| compound | symmetry | case | expt. | functional | remark | result |
|---|---|---|---|---|---|---|
| Al1 Ta2 Zn1 | Amm2 | - | - | DFT-PBEsol | without LO-TO splitting | highest Γ-point phonon frequency 383 1/cm |
| Cd2Hg2ZnTe5 | R3m | - | - | DFT-PBEsol | - | lowest Γ-point phonon frequency excluding acoustic modes (imaginary reported as negative) 18.32 1/cm |
| In1 K5 O4 | P2/m | - | - | SevenNet-l3i5 (machine-learned potential) | doubtful: it relaxed to a cell whose proportions differ from the given one's by over 8%; without LO-TO splitting | highest Γ-point phonon frequency 412 1/cm |
| Ba2 Mn2 O8 Sr1 | R-3m | - | - | HSE12 | - | magnetization M 0.3 μ_B/atom |
| In1 Ir4 Y1 | F-43m | at the lattice parameters of YNi4In | - | DFT (r2SCAN) | - | density of electronic states g(E) within roughly 0.2 eV on either side of the Fermi level 0.700 states/eV per atom; orientationally averaged unscreened plasma frequency 4.044 eV; direction-averaged ρλ 11.13 10⁻¹⁶ Ω m² |
| ScSbO4 | C2/m | - | - | hybrid DFT (HSE06) | - | theoretical bandgap 4.8 eV |
| Pd1 Si2 Ti2 | Immm | - | - | DFT (r2SCAN) | - | cell volume per atom 15 Å³ per atom |
| Cu1 Fr5 O2 Te1 | P4/mmm | -2% (110) biaxial strain | - | DFT-PBEsol | - | strain energy per atom 3.244 meV per atom; average in-plane stress (tensile positive) -0.696 GPa |
| Ru3 Si2 Zr1 | P-3m1 | - | - | PET-OMAD-S (machine-learned potential) | - | modulus of rigidity (Hill average) 106.3 GPa; E_VRH 277.5 GPa; highest Gamma-point phonon wavenumber of the calculated cell 289.4 1/cm; enthalpy of mixing ΔH_mix from the Pm-3m end members RuSi and RuZr -53.54 meV per atom; polycrystalline Poisson's ratio ν (Hill average) 0.306; polycrystalline longitudinal sound velocity 6.471 km s⁻¹ |
| Si2TiS3Se3 | P3m1 | - | - | rVV10 | - | cell volume per atom 21 Å³ per atom |
| B2 Ni1 | Pmmn | - | - | DFT-PBEsol | - | density of electronic states g(E) within roughly 0.2 eV on either side of the Fermi level 0.357 states/eV per atom |
| ordered CdS0.25Se0.5Te0.25 | Amm2 | - | - | PET-OMat-S+D3(BJ) (machine-learned potential) | - | ΔH_f -0.5 eV atom⁻¹ |
| RuSbTe | P21/c | on the lattice of RuAsTe | unstrained RuSbTe (P21/c): band gap 0.5 eV (thermal gap, from data above 500 K, resistivity vs temperature) | DD-RSH-CAM+SOC | - | theoretical min. direct gap 1.544 eV |
| cubic aluminum nitride | F-43m | under uniaxial strain of -1% in the [110] direction | unstrained AlN (P63mc): volume 10.43 Å³/atom (diffraction) | CHGNet 0.3.0 (machine-learned potential) | - | cell volume per atom 11 Å³ per atom |
| SrCaPt2Ga | Imm2 | -1.5% biaxial strain in the (010) plane, other dimensions held | - | hybrid DFT (HSE06) | - | theoretical bandgap 0.0 eV |
| VW | Fd-3m | - | - | LDA (VWN) | - | theoretical bandgap 0.0 eV |
| As1 Nb1 O4 | Cmc2_1 | - | - | hybrid DFT (HSE06) | - | theoretical bandgap 3.4 eV |
| NaCl-type gallium nitride | - | under uniaxial strain of -1% in the [001] direction | unstrained GaN (P63mc): band gap 3.3 eV (0 K, direct) | r²SCAN0 | - | theoretical bandgap 2.9 eV |
| S3 Se1 Te2 Ti3 | P31m | - | - | rVV10 | - | incompressibility 34 GPa |
| V2Re | P-3m1 | - | - | DFT (r2SCAN) | - | product of resistivity and electron mean free path in the ab plane 9.176 10⁻¹⁶ Ω m²; ρ × λ parallel to the c axis 7.802 10⁻¹⁶ Ω m² |
| scandium tantalate (ScTaO4) | I-4m2 | under uniaxial strain of -1.5% in the [001] direction | - | DFT (r2SCAN) | without LO-TO splitting | highest Γ-point phonon frequency 692 1/cm |
| ordered Mg0.25Cd0.5Zn0.25Te | P-42m | - | - | DFT-PBEsol | - | m_h* (harmonic average over directions) 0.223 m₀; modulus of rigidity (Hill average) 15.12 GPa; E_VRH 40.48 GPa; elastic tensor component C11 55.17 GPa; elastic tensor component C12 35.54 GPa |
| Al1 C1 Nb2 | R3m | - | - | DFT-PBEsol | - | cell volume per atom 14 Å³ per atom |
| ordered Al0.5In0.5P0.25As0.75 | C2/m | +2.4% (001) biaxial strain | - | DFT-PBEsol | - | cell volume per atom 20 Å³ per atom |
| Au1 Lu1 Si1 | P6_3/mmc | - | - | MACE-MPA-0 (machine-learned potential) | - | ΔH_f -0.8 eV atom⁻¹ |
| In1 Mo2 O8 Sc1 | P-3m1 | - | - | BLYP | - | ΔH_f -2.5 eV atom⁻¹ |
| L12 Mn3Ge | - | +2% (001) biaxial strain | unstrained Mn3Ge (D0_22, I4/mmm): saturation moment per atom 0.23 μB (298 K, composition Mn3.4Ge) | DFT-PBEsol | - | magnetization M 1.3 μ_B/atom |
| La2 N1 Sc2 Si2 | I4/mmm | - | - | PET-MAD-S 1.6 (machine-learned potential) | without LO-TO splitting | highest Γ-point phonon frequency 413 1/cm |
| NbSnS4 | C2/m | - | - | HISS | - | theoretical bandgap 0.0 eV |
| NbRu2Al | Fm-3m | - | volume 14.43 Å³/atom (diffraction) | rev-vdW-DF2 | - | cell volume per atom 15 Å³ per atom |
| TiW | Pmm2 | - | - | hybrid DFT (HSE06) | - | theoretical bandgap 0.0 eV |
| ordered Al0.75In0.25As | P-43m | P = 1.5 GPa | - | GFN1-xTB (tight binding) | - | cell volume per atom 22 Å³ per atom |